DFT results

revTPSS predicts that trigonal calcium indium germanide (CaInGe) (#156) (constrained to the BaInGe lattice) has a N(E) within ~0.2 eV of EF of 0.515 states/eV per atom and an average vF of 5.174 10⁵ m/s.
DFT (PBEsol) predicts that monoclinic In₂AlPSb₂ (#8) (2 GPa) has a cell volume per atom of 28.3 Å³/atom.
PET-OMat-S (machine-learned potential) gives rhombohedral In₄AlPSb₄ (#160) a cell volume per atom of 33.2 Å³/atom.
HSE06 hybrid DFT gives tetragonal scandium titanium oxide (Sc₄TiO₄) (#87) a N(E) within ~0.2 eV of EF of 0.454 states/eV per atom.
PET-OMAD-S (machine-learned potential) gives orthorhombic La₆Tl₃In intermetallic (#25) a highest Γ-point phonon frequency of the simulation cell of 131.6 cm⁻¹ and a mixing enthalpy with respect to Immm La₃In₂ and Immm La₃Tl₂ of -0.929 meV/atom.
vdW-DF3-opt1 gives Sr2AlNbO6 (Fm-3m) a cell volume per atom of 11.8 Å³/atom.
DFT (PBEsol) predicts that cubic BaSrCaFeSe₆ (#216) has a cell volume per atom of 25.7 Å³/atom.
DFT (PBEsol) gives monoclinic Sr₄GeSI₂ (#10) a bulk modulus of 26 GPa.
DFT (PBEsol) gives triclinic Ag₂HgBr₂I₂ (#1) an average electron effective mass of 0.21 mₑ.
MS1 predicts that monoclinic BiAsTe₂S (#10) has an average electron effective mass of 0.09 mₑ.
r2SCAN meta-GGA gives orthorhombic NbCu₂ intermetallic (#71) (constrained to the NbPd₂ lattice) (remark: without LO-TO splitting) a highest phonon wavenumber at q = 0 (without LO–TO splitting) of 173 cm⁻¹.
AM05 predicts that SrSiF6 (Fm-3m) (on the lattice of SrTiF6) has a calculated Eg (direct) of 6.768 eV.
Experimentally, unstrained Ta2O5 (Pmmm) has a volume of 12.73 Å³/atom (diffraction). SevenNet-l3i5+D3(BJ) (machine-learned potential) gives orthorhombic tantalum oxide (Ta₂O₅) (#59) (+3% equibiaxial strain in (001)) a cell volume per atom of 14.8 Å³/atom.
MACE-MPA-0 (machine-learned potential) gives monoclinic Nb₂Ru intermetallic (#12) a cell volume per atom of 16.6 Å³/atom.
LAK gives tetragonal IrIn₂ intermetallic (#123) an E_form of -0.24 eV per atom.
r2SCAN+D3(BJ) predicts that tetragonal YSi₂TaO₈ (#119) has a cell volume per atom of 10.9 Å³/atom.
optPBE-vdW predicts that orthorhombic beryllium mercury selenide (BeHg₂Se₃) (#36) (remark: doubtful: the gap is so narrow that the bands may be inverted) has an orientationally averaged effective hole mass (harmonic average) of 0.087 mₑ.
HSE06 hybrid DFT predicts that cubic lanthanum oxide (La₄O) (#221) (remark: without LO-TO splitting) has a highest phonon wavenumber at q = 0 (without LO–TO splitting) of 241 cm⁻¹.
HSE06 hybrid DFT gives hexagonal AlB₂N₃ (#186) (-1.5% equibiaxial strain in (0001)) a calculated Eg of 4.98 eV.
HSE06 hybrid DFT predicts that Mg2BeHgZn2TeS5 (P1) (remark: doubtful: it includes the strain energy of another functional's geometry) has a mixing enthalpy with respect to C2 Mg₂BeHgZn₂Te₆ and C2 Mg₂BeHgZn₂S₆ of 12.22 meV/atom.
HISS predicts that orthorhombic iridium nickel silicide (IrNiSi₂) (#31) has a calculated Eg of 0.00 eV.
r2SCAN meta-GGA predicts that GaAlNAs (R3m) (+1.2% shear strain between [0001] and [11-20]) (remark: doubtful) has a λ of 0.241 and an electronic mean free path ℓ at 300 K of 12.62 nm.
HSE12 gives Co3Al2Si (P4/mmm) (remark: doubtful) a cell volume per atom of 11.1 Å³/atom.
r2SCAN-L predicts that monoclinic lead oxide (PbO₂) (#12) (uniaxial strain ε = +3% along [010]) has a N(E) within ~0.2 eV of EF of 0.192 states/eV per atom.
PET-OMAD-S (machine-learned potential) predicts that tetragonal Ag₂CuSiTe₄ (#121) has a lowest optical phonon frequency at Γ (imaginary shown as negative) of 41.31 cm⁻¹.
HSE06 hybrid DFT predicts that tetragonal Ni₃ZnAl₂ intermetallic (#123) has a N(E) within ~0.2 eV of EF of 0.355 states/eV per atom, a Hill shear modulus of 70.60 GPa, a modulus of elasticity (Hill average) of 184.9 GPa, an elastic constant C11 of 204.9 GPa, an elastic constant C12 of 156.1 GPa and an elastic constant C13 of 129.5 GPa.
PBEsol+D3(BJ) predicts that LiSbTe2 (P4mm) (remark: doubtful: the gap is so narrow that the bands may be crossed or inverted) has a calculated Eg of 0.13 eV.
GW (G0W0 from r2SCAN) gives CO2 (R-3m) (at 1.5 GPa) a calculated Eg of 10.78 eV.
In the lab, unstrained NbS2 (3-layer polytype, R3m) shows a highest zone-centre phonon of 450 cm⁻¹ (Raman spectroscopy). r2SCAN+D3(BJ) predicts that 2H-NbS₂ (uniaxial strain ε = +3% along [112̄0]) (remark: without LO-TO splitting) has a highest phonon wavenumber at q = 0 (without LO–TO splitting) of 399 cm⁻¹.
DFT-LDA predicts that monoclinic Sc₄PTe₄ (#12) (remark: doubtful: it includes the strain energy of another functional's geometry) has an E_form of -1.33 eV per atom.
As measured, unstrained PbSe (Fm-3m) has a zone-centre TO phonon of 5.4 meV (far-infrared reflection). DFT-LDA predicts that rock-salt PbSe (uniaxial strain ε = -2.4% along [111]) (remark: without LO-TO splitting) has a highest phonon wavenumber at q = 0 (without LO–TO splitting) of 66 cm⁻¹.
TPSS gives cubic rubidium potassium fluoride (RbKF₂) (#225) a calculated Eg of 6.67 eV.